Calculated properties

Q: What does TPSS give for tetragonal SrC2 (space group I4/mmm) (uniaxial strain ∥ [110]: +2%)?
A: The strain energy is 1.846 meV/atom and the σ_uniaxial (tensile > 0) is 1.546 GPa.

Task: estimate the GGA-PBE result for CuSn3 (space group P4/mmm) (remark: doubtful).
Answer: average Fermi velocity 10.63 10⁵ m/s

Task: estimate the Stillinger-Weber (force field) result for Cd2SSe (space group P-4m2) (-1% uniaxial strain along [001]).
Answer: strain energy 0.629 meV/atom and σ_uniaxial (tensile > 0) -0.764 GPa

Task: estimate the PET-OMAD-S (machine-learned potential) result for hcp Y (pressure: 4 GPa) (remark: without LO-TO splitting).
Answer: highest-frequency Γ mode without LO–TO splitting 140 cm⁻¹

Task: estimate the r²SCAN result for scheelite-type SrMoO4 (space group I41/a).
Answer: computed band-gap energy 4.12 eV

Task: estimate the GGA-PBEsol result for rock-salt SrS.
Answer: Poisson's ratio from the Hill-averaged bulk and shear moduli 0.233, polycrystalline longitudinal sound velocity 5.160 km s⁻¹, transverse acoustic velocity v_T in polycrystalline form 3.044 km s⁻¹ and Debye temperature Θ_D from the average sound velocity 336.5 K

Task: estimate the PET-OMAD-S (machine-learned potential) result for chalcopyrite Ga0.5Al0.5P.
Answer: single-crystal elastic constant C44 57.23 GPa, Poisson's ratio from the Hill-averaged bulk and shear moduli 0.270, empirical-model Hv 6.607 GPa, polycrystalline longitudinal sound velocity 6.543 km s⁻¹, transverse acoustic velocity v_T in polycrystalline form 3.672 km s⁻¹ and Debye temperature Θ_D from the average sound velocity 446.0 K

Q: What does HSE give for CdF2 (space group P4_2/mnm)?
A: The computed direct gap E_g,dir is 4.971 eV.
When CdF2 (Fm-3m) is measured, the smallest direct gap is 8.4 eV.

Task: estimate the optB88-vdW result for elpasolite Cs2AgSbCl6.
Answer: V/N 31.1 Å3/atom
When Cs2AgSbCl6 (Fm-3m) is measured, the volume is 30.32 Å³/atom (213 K, diffraction).

Q: What does vdW-DF-C09 give for Al3PAs2 (space group P3m1)?
A: The formation energy per atom is -0.52 eV/atom.

Task: estimate the WC result for BaS3 (space group P-421m) (-3% biaxial strain in the (110) plane).
Answer: computed direct gap E_g,dir 1.147 eV
Measurements on BaS3 (P-421m) find an optical gap of 2.6 eV (give or take 0.1, at room temperature, from a Tauc plot of transmittance, on a polycrystalline film).

Task: estimate the PBE0 result for cubic AlP (pressure: 3 GPa).
Answer: computed band-gap energy 2.94 eV
Experimentally, AlP (zincblende, F-43m) at ambient pressure has a band gap of 2.45 eV (298 K, indirect).

Q: What does PET-OMAD-S (machine-learned potential) give for ordered Ba0.25Sr0.75 (space group Fm-3m)?
A: The V/N is 52.9 Å3/atom.

Task: estimate the LAK result for pyrite FeS2 (space group Pa-3).
Answer: computed band-gap energy 0.84 eV

Q: What does GGA-PBE give for TaZr2C2N (space group P3m1) (remark: doubtful: it includes the strain energy of another functional's geometry)?
A: The formation energy per atom is -1.15 eV/atom.

Task: estimate the GGA-PBEsol result for InI (space group Cmcm) (remark: without LO-TO splitting).
Answer: highest-frequency Γ mode without LO–TO splitting 88 cm⁻¹